At the GW (G₀W₀@PBE) level, a neutral O interstitial in Sc3InAl3N7 in Cm (42-atom cell) shows a calculated widest band gap in the vicinity of the Fermi level of 2.896 eV and a calculated gap between the highest occupied and lowest unoccupied levels of 2.896 eV. According to r²SCAN+D3(BJ), Cu2Rb2S4Ti in P4_2/mcm, tetragonal has a calculated widest band gap in the vicinity of the Fermi level of 1.831 eV and a calculated gap between the highest occupied and lowest unoccupied levels of 1.831 eV. Experimentally, Cu2Rb2S4Ti (P42/mcm) has a band gap of 2.19 eV (optical absorption).